Task: estimate the DFT-LDA result for NiSi (space group Pmmn) (+3% shear strain between [010] and [100]).
Answer: near-Fermi-level density of states (DOS, window half-width ≈ 0.2 eV) 0.274 states/eV per atom, average Fermi velocity 5.885 10⁵ m/s, strain-induced change in total energy 4.170 meV per atom and σ_shear 4.009 GPa

Q: What does PET-MAD-S 1.6 (machine-learned potential) give for monoclinic Ti4RuIrSi4 (space group C2/m, monoclinic)?
A: The Hill-averaged shear modulus GH is 75.80 GPa, the Hill-averaged Young's modulus is 196.6 GPa, the highest Γ-point phonon frequency of the simulation cell is 499.3 cm-1, the mixing enthalpy with respect to Immm Ti2IrSi2 and Immm Ti2RuSi2 is -5.699 meV per atom, the Poisson's ratio from the Hill-averaged bulk and shear moduli is 0.297 and the polycrystalline longitudinal elastic wave velocity vl is 6.225 km s⁻¹.

Q: What does PET-OMAD-S (machine-learned potential) give for rhombohedral YAuSTe (space group R-3m, rhombohedral)?
A: The bulk modulus B is 66 GPa.

Task: estimate the HSE06 hybrid DFT result for orthorhombic MgTiO3 (space group Cmcm, orthorhombic).
Answer: ΔEf -2.96 eV/atom
In the lab, MgTiO3 (R-3) shows a formation enthalpy of -3.258 eV/atom (powder, 298 K, quoted from thermochemical tables).

Q: What does DFT (PBEsol) give for tetragonal VIr2Rh (space group P4/mmm, tetragonal)?
A: The ΔEf is -0.47 eV/atom.

Task: estimate the HSE06 hybrid DFT result for triclinic MgZn2In2Se6 (space group P1, triclinic).
Answer: unit-cell parameter a 7.122 Å, lattice parameter b 7.122 Å, lattice parameter c 7.830 Å, density 4.836 g/cm³, mean distance to the closest neighbouring atom 2.501 Å and distance from zinc to the closest atom in its first coordination shell 2.394 Å

Q: What does MACE-MPA-0 (machine-learned potential) give for monoclinic AuGeAs2 (space group C2/m, monoclinic) (biaxially strained by +3% in the (100) plane, cell otherwise fixed)?
A: The lowest Γ-point phonon frequency excluding acoustic modes (imaginary reported as negative) is 48.96 cm-1.

Q: What does r2SCAN meta-GGA give for CrRh2Sn (space group I4/mmm)?
A: The near-Fermi-level density of states (DOS, window half-width ≈ 0.4 eV) is 0.508 states/eV per atom and the maximum local spin moment is 3.222 μB.